Q: What does GGA-PBE give for MgCu₂O₄ (magnesium copper oxide) in Fd3̄m, #227?
A: The V/N is 10.7 A^3/atom.

Task: estimate the MACE-MPA-0 (machine-learned potential) result for SrLa₂HfO₆ (strontium lanthanum hafnium oxide) in P2₁/c, #14.
Answer: E_form -3.52 eV/atom

Task: estimate the BLYP result for SrCaCd₄As₄ (strontium calcium cadmium arsenide) in C2/m, #12.
Answer: calculated E_gap 0.29 eV

Q: What does GGA-PBEsol give for PbNbO₃ (lead niobium oxide) in Pm3̄m, #221?
A: The Poisson's ratio from the Hill-averaged bulk and shear moduli is 0.418.

Q: What does PBE+D3(BJ) give for 15R-ZnS in R3m, #160?
A: The calculated Eg (direct) is 2.213 eV.
In the lab, ZnS (β, F-43m) shows a band gap of 3.6 eV (0 K).

Q: What does vdW-DF give for MgMnTe₂ (magnesium manganese telluride) in Pmn2₁, #31 (remark: not the ground state; doubtful: it includes the strain energy of another functional's geometry)?
A: The E_form is -0.58 eV/atom.

Q: What does GGA-PBE give for GaSb (gallium antimonide) in F4̄3m, #216 (lattice parameters set to InSb values)?
A: The bulk modulus B0 is 14 GPa.
Experimentally, unstrained GaSb (zincblende, F-43m) has a bulk modulus of 56.3 GPa.

Task: estimate the GGA-PBE result for MgZn₂O₃ (magnesium zinc oxide) in P3m1, #156.
Answer: V/N 12.3 A^3/atom

Task: estimate the GGA-PBE result for SnGeScSb₃Te₈ in Pm, #6.
Answer: V/N 32.2 A^3/atom

Q: What does PET-OMAD-S (machine-learned potential) give for hcp Fe (+1.5% uniaxial strain parallel to [112̄0]) (remark: without LO-TO splitting)?
A: The highest-frequency Γ mode without LO–TO splitting is 299 1/cm.

Q: What does LDA give for AgGaSeTe in R3m, #160 (lattice parameters set to InGaSeTe values)?
A: The calculated E_gap is 0.00 eV.

Q: What does GGA-PBEsol give for half-Heusler LiZnP (+2.25% uniaxial strain parallel to [110])?
A: The lowest zone-centre optic mode frequency (negative when imaginary) is 217.1 1/cm, the one-third of the trace of the high-frequency dielectric tensor is 10.10 and the polarization-averaged long-wavelength refractive index is 3.178.

Q: What does GGA-PBEsol give for LuNi₅ intermetallic in P6/mmm, #191 (+1.2% equibiaxial strain in (112̄0))?
A: The V/N is 12.9 A^3/atom.
In experiments on unstrained LuNi5 (P6/mmm), the volume is 13.39 Å³/atom (diffraction).

Q: What does PW91 give for CrMnB₈ (chromium manganese boride) in C2/m, #12?
A: The electronic density of states near the Fermi level (within about 0.2 eV) is 0.182 states/eV per atom.

Q: What does MS2 give for ScGeSbTe₄ in Cmme, #67?
A: The ΔE relative to the I4̄m2 configuration is 17.66 meV/atom.

Q: What does HSE06 give for PbAs2O6 in P-31m (at 2.5 GPa)?
A: The calculated Eg (direct) is 4.090 eV.